{"formula": "trigonal HfTi2S2Se4", "sg": "#156", "xc": "rev-vdW-DF2", "bulk modulus B [GPa]": 36}
{"formula": "trigonal HfZrTaSe6", "sg": "#156", "case": "+1% biaxial strain in the (0001) plane, other dimensions held", "xc": "r²SCAN+D3(BJ)", "average nearest-neighbor distance ⟨d_NN⟩ [Å]": 2.656, "smallest first-neighbour distance of zirconium [Å]": 2.674, "distance from zirconium to the furthest atom in its first coordination sphere [Å]": 2.676}
{"formula": "ZrW2AlC2", "sg": "P63/mmc", "xc": "LDA", "remark": "doubtful: the average over energy may be far from the value at the Fermi level itself, and can even change the other way", "density of states within about 0.4 eV of the Fermi energy [states/eV per atom]": 0.449}
{"formula": "tetragonal gadolinium cuprate", "sg": "#139", "case": "-0.8% uniaxial strain along [100]", "xc": "HSE06", "calculated bandgap [eV]": 0.00, "experimental value": "unstrained Gd2CuO4 (I4/mmm): band gap = 1.41 eV (powder, diffuse reflectance)"}
{"formula": "trigonal AuAg2SnBi", "sg": "#156", "case": "on the lattice of AuIn2SnBi", "xc": "PBEsol", "reflectance at 589 nm [%]": 81.25, "refractive index at a wavelength of 589 nm": 1.068, "extinction coefficient κ (λ = 589 nm)": 4.303, "refractive index at a wavelength of 193 nm": 0.633, "extinction coefficient κ (λ = 193 nm)": 1.491}
{"formula": "cubic germanium tetrafluoride", "sg": "#217", "xc": "AK13", "median optical transition energy [eV]": 15.38}
{"formula": "Nb2Co2GaBi", "sg": "I-42d", "xc": "MACE-MPA-0 (machine-learned potential)", "remark": "without LO-TO splitting", "maximum zone-center phonon frequency (no LO-TO splitting) [cm-1]": 253}
{"formula": "monoclinic Mo2WRu4Co", "sg": "#12", "xc": "PBEsol", "density of states within about 0.2 eV of the Fermi energy [states/eV per atom]": 0.871}
{"formula": "tetragonal LaPd2Al2", "sg": "#129", "xc": "SCAN", "density of states within about 0.2 eV of the Fermi energy [states/eV per atom]": 0.682}
{"formula": "InMnOSe", "sg": "P4/nmm", "xc": "PBEsol", "V/N [Å3/atom]": 19.9}
{"formula": "K3MgZn2As3O12", "sg": "C2", "xc": "PBEsol", "ΔE_f [eV per atom]": -1.71}
{"formula": "tetragonal V3Cr5", "sg": "#123", "xc": "r2SCAN", "lattice constant a [Å]": 2.868, "c [Å]": 11.56, "crystallographic density D_x [g/cc]": 7.206, "average nearest-neighbor distance ⟨d_NN⟩ [Å]": 2.464}
{"formula": "C6H10Cl4N4Pt", "sg": "P-1", "case": "at 2 GPa", "xc": "HISS", "calculated lowest direct band-gap energy E_dir [eV]": 4.877}
{"formula": "triclinic C14H10N4O4", "sg": "#2", "case": "at 0.5 GPa", "xc": "r²SCAN+D3(BJ)", "calculated bandgap [eV]": 2.83}
{"formula": "beta1-Cu3Al", "case": "-1.5% biaxial strain in the (110) plane", "xc": "EAM (force field)", "V/N [Å3/atom]": 11.1}
{"formula": "orthorhombic Nb2InSn3", "sg": "#43", "xc": "HSE06", "density of states within about 0.4 eV of the Fermi energy [states/eV per atom]": 0.365}
{"formula": "trigonal Gd2Pd6In", "sg": "#164", "xc": "SOGGA", "net magnetic moment μ [μ_B/atom]": 1.58}
{"formula": "V6CrRu", "sg": "Cmmm", "case": "at 10 GPa", "xc": "r2SCAN", "lattice constant a [Å]": 5.842, "unit cell dimension b [Å]": 8.291, "c [Å]": 4.100, "crystallographic density D_x [g/cc]": 7.671, "average nearest-neighbor distance ⟨d_NN⟩ [Å]": 2.505, "smallest first-neighbour distance of ruthenium [Å]": 2.536}
{"formula": "trigonal Au2Pt7", "sg": "#162", "case": "on the lattice of Ru2Pt7", "xc": "r2SCAN", "density of states within about 0.2 eV of the Fermi energy [states/eV per atom]": 1.178, "G_Hill [GPa]": 69.21, "Young's modulus E in the Hill approximation [GPa]": 193.9, "second-order elastic constant C11 [GPa]": 434.0, "second-order elastic constant C12 [GPa]": 265.5, "second-order elastic constant C13 [GPa]": 268.4}
{"formula": "trigonal SrMnWO6", "sg": "#149", "xc": "ωB97X", "net magnetic moment μ [μ_B/atom]": 0.33}
{"formula": "cubic Ca6AlSnO2", "sg": "#225", "case": "+3% biaxial strain in the (001) plane", "xc": "PET-MAD-S 1.6 (machine-learned potential)", "strain energy E_s [meV per atom]": 13.05, "mean in-plane stress σ_∥ (positive = tensile) [GPa]": 2.894}
{"formula": "triclinic C4N5S3", "sg": "#2", "case": "+1% uniaxial strain along [010]", "xc": "HSE06+D3(BJ)", "density of states within about 0.4 eV of the Fermi energy [states/eV per atom]": 0.151}
{"formula": "trigonal Nb3TeBr7", "sg": "#156", "xc": "r²SCAN+D3(BJ)", "hole effective mass (harmonic mean over directions) [m_0]": 3.745}
{"formula": "trigonal CoTeBr", "sg": "#156", "case": "on the lattice of RhTeBr", "xc": "r²SCAN+rVV10", "calculated lowest direct band-gap energy E_dir [eV]": 1.109}
{"formula": "monoclinic CH7P7O4", "sg": "#7", "case": "+2% biaxial strain in the (100) plane, other dimensions held", "xc": "HISS", "calculated bandgap [eV]": 2.14}
{"formula": "hexagonal Mg6MnAs2", "sg": "#189", "case": "P-62m order with 50% unlike pairs", "xc": "mBEEF", "density of states within about 0.4 eV of the Fermi energy [states/eV per atom]": 0.424, "spin polarisation near the Fermi level [%]": -59.51, "maximum atom-resolved spin moment [μB]": 3.982}
{"formula": "monoclinic Y4AlSiNO8", "sg": "#14", "xc": "r2SCAN", "V/N [Å3/atom]": 13.5, "experimental value": "volume = 13.43 Å³/atom (300 K, diffraction)"}
{"formula": "Ta5C3As2", "sg": "R-3m", "xc": "PET-OMat-S (machine-learned potential)", "remark": "without LO-TO splitting", "maximum zone-center phonon frequency (no LO-TO splitting) [cm-1]": 642}
{"formula": "θ-Al2Cu", "sg": "#140", "case": "+2.4% biaxial strain in the (100) plane", "xc": "HSE06", "density of states within about 0.2 eV of the Fermi energy [states/eV per atom]": 0.311, "strain energy E_s [meV per atom]": 8.694, "mean in-plane stress σ_∥ (positive = tensile) [GPa]": 2.863}
{"formula": "orthorhombic YLuAu6", "sg": "#25", "case": "-0.75% uniaxial strain along [001]", "xc": "r2SCAN", "calculated bandgap [eV]": 0.00}
{"formula": "trigonal W2SnTe4Se2", "sg": "#156", "xc": "MS-PBEl", "remark": "doubtful: it includes the strain energy of another functional's geometry", "ΔE_f [eV per atom]": -0.03}
{"formula": "trigonal NbMoSi2C4", "sg": "#156", "xc": "MS-PBEl", "density of states within about 0.4 eV of the Fermi energy [states/eV per atom]": 0.398}